Q: What does DFT-PBEsol give for In₂Te (C2/m) (under biaxial strain of -3% in the (001) plane)?
A: The volume is 28.4 Å³/atom.

Task: estimate the DFT-r2SCAN result for MgCu4P2 (P42/mnm).
Answer: volume 13.5 Å³/atom

Q: What does r²SCAN+SOC give for Mg₃SnO (Pm3̄m)?
A: The volume is 16.4 Å³/atom.

Task: estimate the HISS+SOC result for AlBNAs (Pmm2).
Answer: volume 11.8 Å³/atom

Task: estimate the MACE-MPA-0 (machine-learned potential) result for LiH₂PO₃S (Cm).
Answer: volume 12.3 Å³/atom

Task: estimate the DFT-r2SCAN result for LaAgMg₄In (P4/mmm).
Answer: volume 24.9 Å³/atom

Task: estimate the optPBE-vdW result for NbTi₂C₂N (Amm2).
Answer: volume 10.9 Å³/atom

Q: What does DFT-PBEsol give for NbV3Pd8 (C2/m)?
A: The volume is 14.2 Å³/atom.

Task: estimate the DFT (LDA) result for ScCu₄Ga (F4̄3m).
Answer: volume 13.0 Å³/atom

Task: estimate the DFT-r2SCAN result for ilmenite-type MgGeO₃ (R3̄).
Answer: volume 9.7 Å³/atom
Experiment gives MgGeO3 (R-3) a volume of 9.67 Å³/atom (diffraction).

Task: estimate the DFT-r2SCAN result for Ga₃NP₂ (I4̄m2) (uniaxially strained by -1% along [001]).
Answer: volume 16.9 Å³/atom

Task: estimate the MACE-MPA-0 (machine-learned potential) result for Sn₄O (Pm3̄m).
Answer: volume 23.1 Å³/atom

Task: estimate the DFT-PBEsol result for Sr₆Ag₃AlSn₂ (C2).
Answer: volume 31.8 Å³/atom

Task: estimate the DFT-HSE06 result for Sc₄SnC₂Se (P6̄m2).
Answer: volume 17.3 Å³/atom

Q: What does DFT-r2SCAN give for LiBrF₆ (R3̄m) (remark: doubtful: two programs disagree under PBEsol)?
A: The volume is 16.0 Å³/atom.

Task: estimate the DFT-HSE06 result for Ta₂WSiC₄ (P3m1) (under biaxial strain of -1.6% in the (0001) plane).
Answer: volume 12.5 Å³/atom

Task: estimate the DFT-HSE06 result for Ca₃MgAsSe₂Cl (Immm).
Answer: volume 24.9 Å³/atom

Task: estimate the MACE-MPA-0 (machine-learned potential) result for Ni2CuAl3 (Cmmm).
Answer: volume 12.3 Å³/atom

Q: What does DFT-PBEsol give for CaNb2O6 (C2/m)?
A: The volume is 13.6 Å³/atom.
Experiment gives CaNb2O6 (Pbcn) a volume of 12.41 Å³/atom (diffraction).

Q: What does DFT-r2SCAN give for Cs₂NaRhF₆ (Fm3̄m) (under biaxial strain of +4.5% in the (001) plane)?
A: The volume is 17.6 Å³/atom.

Task: estimate the PET-MAD-S 1.6 (machine-learned potential) result for Cu2CdSnTe4 (I-42m).
Answer: volume 30.3 Å³/atom

Q: What does DFT-r2SCAN give for PdNi₃Si₄ (Amm2)?
A: The volume is 12.1 Å³/atom.

Q: What does DFT-r2SCAN give for alpha-Sn (uniaxially strained by -3% along [110])?
A: The volume is 34.9 Å³/atom.
Experiment gives unstrained Sn (Fd-3m) a volume of 34.19 Å³/atom (diffraction).

Q: What does r²SCAN+SOC give for Sn7Ge4Si (P3m1)?
A: The volume is 29.7 Å³/atom.